Simulation summary

According to PBE+D3(BJ), SbSeI (antimony selenide iodide) (Pnma, #62) (+1% uniaxial deformation along [100], cell otherwise fixed) has a mean NN distance of 2.818 angstrom, a minimum first-shell coordination distance d_min of I of 3.151 angstrom and a longest I bond length in the first coordination shell of 3.151 angstrom.

According to DFT (LDA), ZnNa2SiSe4 (P-3m1, #164) (remark: doubtful) has a DOS within ~0.2 eV of EF of 0.454 states/eV per atom.

According to DFT (PBEsol), cubic lead(II) zirconate (Pm-3m, #221) (Pmmm prior to relaxation) has a relative total energy (Pm-3m phase taken as zero) of 0.00 meV atom⁻¹.

At the PBEsol+D3 level, Mg3H4O5 (P-3m1, #164) ([1-100] axis strained uniaxially by -1%) shows a theoretical minimum direct energy gap of 4.173 eV.

At the DFT (LDA) level, sodium mercury phosphide (Na4HgP2) (R-3m, #166) shows a CBM effective mass of 0.21 mₑ.

At the PET-OMAD-S (machine-learned potential) level, ordered ZnS0.75Se0.25 (P3m1, #156) (+1.5% isotropic strain within the (0001) plane) shows a mean atomic volume of 20.4 Å³/atom.

At the DFT (PBEsol) level, TaB (tantalum monoboride) (Fm-3m, #225) (keeping the TaC lattice) shows a mean NN distance of 2.220 angstrom and a mean bond length between the B site and its 6 nearest neighbours of 2.220 angstrom.

At the SevenNet-l3i5 (machine-learned potential) level, strontium zirconium niobium oxide (Sr2ZrNbO6) (P4/mmm, #123) shows a polycrystalline shear modulus in the Voigt-Reuss-Hill approximation of 69.78 GPa, a Young's modulus (Voigt–Reuss–Hill average) of 182.0 GPa, a C11 of 311.7 GPa, a C12 of 79.17 GPa, a C13 of 76.51 GPa and a C33 of 304.7 GPa.

At the DFT (PBE) level, Ge2InNbO6 (Amm2) shows a density ρ of 5.047 g/cm^3, a mean NN distance of 1.935 angstrom, a unit-cell edge length a of 7.930 angstrom, a cell length b of 6.051 angstrom, a c-axis lattice parameter of 6.156 angstrom and a mean bond length between the Ge site and its 3 nearest neighbours of 2.031 angstrom.

At the PET-MAD-S 1.6+D3(BJ) (machine-learned potential) level, KLiAu2S2 (Amm2) (+0.8% biaxial strain in the (001) plane) shows a mean atomic volume of 23.9 Å³/atom.

According to MACE-MPA-0 (machine-learned potential), WHfO4 (Cmmm) (remark: doubtful: it relaxed to a cell whose proportions differ from the given one's by over 8%) has a mean atomic volume of 12.7 Å³/atom.

According to Vashishta (force field), SiO2 (P6222) (-2% uniaxial strain along [11-20]) has a mean atomic volume of 13.2 Å³/atom. In the lab, unstrained SiO2 (P6222) shows a volume of 13.23 Å³/atom (diffraction).

At the vdW-DF2 level, aluminum germanide (Al4Ge) (R-3m, #166) shows a theoretical minimum direct energy gap of 0.621 eV.

According to DFT (PBE), tantalum tungsten nitride (TaWN2) (P3m1, #156) (+1.6% isotropic strain within the (0001) plane) has a unit-cell edge length a of 3.101 angstrom, a c-axis lattice parameter of 12.29 angstrom, a density ρ of 12.74 g/cm^3, a mean NN distance of 1.977 angstrom, a minimum first-shell coordination distance d_min of W of 1.962 angstrom and a longest W bond length in the first coordination shell of 2.108 angstrom.

According to hybrid DFT (HSE06), a two-dimensional structure of MoSSe has a theoretical Eg of 1.98 eV.

At the DFT (PBE) level, HgBa2B2O6 (R-3m, #166) (under an applied pressure of 7.5 GPa) shows a unit-cell edge length a of 5.449 angstrom, a c-axis lattice parameter of 17.23 angstrom, a density ρ of 6.665 g/cm^3, a mean NN distance of 1.722 angstrom, a minimum first-shell coordination distance d_min of Ba of 2.763 angstrom and a longest Ba bond length in the first coordination shell of 3.178 angstrom.

According to WC, MnSe (manganese monoselenide) (I-4m2, #119) (-1.2% isotropic strain within the (110) plane) has a net spin moment of 0.00 μB per atom.

At the DFT (PBEsol) level, ruthenium vanadium oxide (RuVO4) (P21/c, #14) (-1% isotropic strain within the (001) plane) shows a DOS within ~0.4 eV of EF of 0.842 states/eV per atom, an energy relative to the unstrained structure of 3.000 meV atom⁻¹ and an average of the two in-plane principal stresses (tension taken as positive) of -4.948 GPa.

According to DFT (PBEsol), cesium silver iodide (CsAg2I3) (Cmcm, #63) (remark: without LO-TO splitting) has a highest optical phonon frequency at Γ of 153 cm-1.

At the PBE+U level, gadolinium rhodium carbide (GdRh4C) (P6/mmm, #191) shows a formation energy from the elements of -0.25 eV per atom.

At the PET-MAD-S 1.6+D3(BJ) (machine-learned potential) level, B4N3Sb (P-6m2) (remark: doubtful: it relaxed to a cell whose proportions differ from the given one's by over 8%) shows a formation energy from the elements of 1.19 eV per atom.

At the DFT (PBEsol) level, D022 Pt3V shows a net spin moment of 0.12 μB per atom. In the lab, it shows a saturation moment per atom of 0.025 μB (4.2 K, high-field magnetization to 150 kOe).

According to DFT (PBE), V3O2F4 (Pmn21) has a largest local magnetic moment (spin contribution) of 2.220 μ_B.

According to HSE06@PBE, HfP2S6 (Fdd2, #43) ((001) biaxial strain, ε∥ = +1%, ε⊥ = 0) has a theoretical Eg of 3.43 eV.

According to PBEsol0, ordered WS1.5Se0.5 (P3m1, #156) (under an applied pressure of 3 GPa) has a theoretical minimum direct energy gap of 2.634 eV.

According to DFT (PBE), K3SbTe4 (I-43m, #217) has a CBM effective mass of 0.43 mₑ.

According to DFT (r2SCAN), ordered NiGe0.25Si0.75 (P21, #4) (under an applied pressure of 6 GPa) has a mean atomic volume of 11.9 Å³/atom.

At the DFT (LDA) level, SnZrSSe3 (P3m1, #156) ((0001) biaxial strain, ε∥ = +2%, ε⊥ = 0) shows an energy relative to the unstrained structure of 9.324 meV atom⁻¹ and an average of the two in-plane principal stresses (tension taken as positive) of 2.921 GPa.

At the DFT (r2SCAN) level, Al4NPAs2 (R3m, #160) shows a theoretical minimum direct energy gap of 0.211 eV.

According to MACE-MPA-0 (machine-learned potential), zinc-blende beryllium selenide (F-43m, #216) has a polycrystalline shear modulus in the Voigt-Reuss-Hill approximation of 46.85 GPa, a Young's modulus (Voigt–Reuss–Hill average) of 118.9 GPa, a C11 of 130.7 GPa, a C12 of 63.56 GPa, a C44 of 58.56 GPa and a ν (Hill average) of 0.269.

According to PBE+rVV10L, a sheet of Bi3SbSe2Te4 (+0.75% biaxial strain in its plane) (remark: doubtful) has an ionization potential of 5.72 eV.

At the SevenNet-0 (machine-learned potential) level, HfGe2Si3N8 (C2, #5) shows a mean atomic volume of 11.2 Å³/atom.